- BaSr3La2O6 (space group C2): vdW-DF3-opt1 near-Fermi-level density of states (DOS, window half-width ≈ 0.4 eV) 0.254 states/eV per atom
- OsNa2Cl6 (space group R-3), -1.5% biaxial strain parallel to (0001): rVV10 maximum atom-resolved spin moment 1.267 μB, ΔE vs. the undeformed cell 1.524 meV atom⁻¹, half-trace of the in-plane stress tensor (compression negative) -0.718 GPa
- Zn2MgCaSe4 (space group Imm2): r²SCAN (remark: doubtful) harmonic mean of the directional hole effective masses 1.304 m_0
- Hg2Zn2STe3 (space group R3m): PET-OMAD-S (machine-learned potential) atomic volume 28.9 A^3/atom
- CuTa2Sb3 (space group P-4m2): HSE12 near-Fermi-level density of states (DOS, window half-width ≈ 0.2 eV) 0.409 states/eV per atom, Hill-averaged shear modulus GH 85.70 GPa, E_VRH 214.1 GPa, elastic tensor component C11 206.8 GPa, elastic tensor component C12 108.4 GPa, elastic tensor component C13 95.55 GPa
- Mg3FeLu4 (space group P4/mmm): r²SCAN ρ 7.332 g/cm3, mean nearest-neighbour (NN) spacing 3.101 Å, lattice parameter a 3.318 Å, unit cell dimension c 17.05 Å, mean distance between the magnesium site and the 14 closest atoms 3.460 Å
- ZnCu3Ca4 (space group Pmm2): SevenNet-0 (machine-learned potential) atomic volume 24.5 A^3/atom
- CoTiB2 (space group P21/c): LDA (remark: doubtful: it includes the strain energy of another functional's geometry) formation energy per atom -0.62 eV atom⁻¹
- ZnSrSi2O6 (space group R-3), at the lattice parameters of SrZnC2O6: PBEsol+D3 harmonic mean of the directional hole effective masses 1.701 m_0
- Ni2FeTa (space group P4/mmm): EAM (force field) min. optical phonon freq. at Γ (imag. as negative) 150.8 cm-1
- TiIr2 (space group I41/amd): r²SCAN near-Fermi-level density of states (DOS, window half-width ≈ 0.4 eV) 0.629 states/eV per atom
- AgMg2O6I (space group R3), ordered, space group R3, 62% unlike pairs: SevenNet-0 (machine-learned potential) formation energy per atom -1.23 eV atom⁻¹
- GeSiO4 (space group Pmmm): LDA (remark: doubtful: it includes the strain energy of another functional's geometry) formation energy per atom -2.51 eV atom⁻¹
- SrMg2Ti2O7 (space group Cm): HSE atomic volume 11.1 A^3/atom
- Pd12V2NbTi (space group I4/mmm): MACE-MPA-0 (machine-learned potential) Hill-averaged shear modulus GH 97.08 GPa, E_VRH 246.9 GPa, elastic tensor component C11 323.5 GPa, elastic tensor component C12 87.94 GPa, elastic tensor component C13 131.5 GPa, elastic tensor component C33 274.1 GPa
- PbY2Si (space group Amm2): LDA (VWN) calculated energy gap 0.00 eV
- CuAgCo2 (space group P4mm): GGA-PBEsol atomic volume 12.3 A^3/atom
- YLu3O6 (space group R-3): HSE calculated energy gap 5.47 eV
- orthorhombic PbCsBr3, uniaxially strained by -0.8% along [010]: GGA-PBEsol median energy of optical excitations 5.724 eV, ΔE vs. the undeformed cell 0.149 meV atom⁻¹, uniaxial stress (+ tensile, − compressive) -0.153 GPa
- Pt8Ti (space group I4/mmm), uniaxially strained by +0.5% along [001]: r²SCAN atomic volume 15.2 A^3/atom [experiment: unstrained Pt8Ti (I4/mmm): volume 14.96 Å³/atom (diffraction)]
- Ir3Ca2As4 (space group P4mm): MACE-MPA-0 (machine-learned potential) (remark: without LO-TO splitting) highest Γ-point phonon frequency 225 cm-1
- WSnS2Se2 (space group R3m), at 4.5 GPa: r²SCAN+D3(BJ) near-Fermi-level density of states (DOS, window half-width ≈ 0.2 eV) 0.126 states/eV per atom
- In3Cu2Sb2 (space group C2/m): GGA-PBEsol formation energy per atom 0.08 eV atom⁻¹
- ZrPdAuTl (space group F-43m): GGA-PBEsol (remark: without LO-TO splitting) highest Γ-point phonon frequency 137 cm-1
- Ti2AlLiO6 (space group Pmm2): GGA-PBEsol formation energy per atom -2.76 eV atom⁻¹
- Zr4ZnC2Bi (space group P-6m2), +1% biaxial strain in the (10-10) plane: r²SCAN unit cell dimension c 14.53 Å, ρ 7.588 g/cm3, mean nearest-neighbour (NN) spacing 2.501 Å, minimum distance from Bi to its nearest neighbors 3.166 Å, first-shell Bi bond distance (max.) 3.427 Å, strain perpendicular to the (10-10) plane -0.766 %
- SnTi2N (space group P63/mmc): GGA-PBEsol formation energy per atom -1.22 eV atom⁻¹
- Ni3Co4Pt (space group Pmm2), +2% biaxial strain parallel to (010): EAM (force field) atomic volume 11.5 A^3/atom
- pyrochlore In2Ge2O7, +0.75% biaxial strain parallel to (111): GGA-PBEsol ΔE vs. the undeformed cell 0.942 meV atom⁻¹, half-trace of the in-plane stress tensor (compression negative) 2.130 GPa
- MoSrO4 (space group I41/amd): B3PW91 calculated energy gap 5.85 eV
- NbZr4N4 (space group I4/m): PET-OMAD-S (machine-learned potential) atomic volume 12.7 A^3/atom
- Co9NbHf2 (space group R-3m), at the lattice parameters of Hf2ZrCo9: r²SCAN mean nearest-neighbour (NN) spacing 2.432 Å, mean distance between the niobium site and the 20 closest atoms 2.958 Å